Computed values

GaBN2 [R3m], external pressure of 5 GPa by HSE06@PBE => theoretical bandgap 4.16 eV
W2Co2CuAl3 [Pmmm], external pressure of 12 GPa by DFT (r2SCAN) => theoretical bandgap 0.00 eV
SnPb4SeTe4 [R3m] by r2SCAN0 => theoretical bandgap 1.35 eV
KBr [Fm-3m], with the lattice vectors of KI by PBE+D3(BJ) => theoretical bandgap 4.11 eV [observed: unstrained KBr (rock salt, Fm-3m): band gap 7.4 eV (mostly low-temperature values)]
beta-Mn2V2O7 [C2/m], uniaxial strain ∥ [010]: +2.4% by DFT (PBEsol) (remark: doubtful: the gap is so narrow that the bands may be crossed or inverted) => theoretical bandgap 0.02 eV [observed: unstrained Mn2V2O7 (beta, monoclinic thortveitite-like, C2/m): band gap 1.75 eV (powder, UV-vis diffuse reflectance)]
NaLiNb2O6 [R3] by GW (G₀W₀@PBEsol) => theoretical bandgap 5.92 eV
Ga3Al4P7 [R3m], R3m ordering, 14% unlike pairs by hybrid DFT (HSE06) => theoretical bandgap 2.09 eV
ReBiO4 [Cmcm], uniaxial strain ∥ [001]: -3% by DFT (LDA) => theoretical bandgap 0.00 eV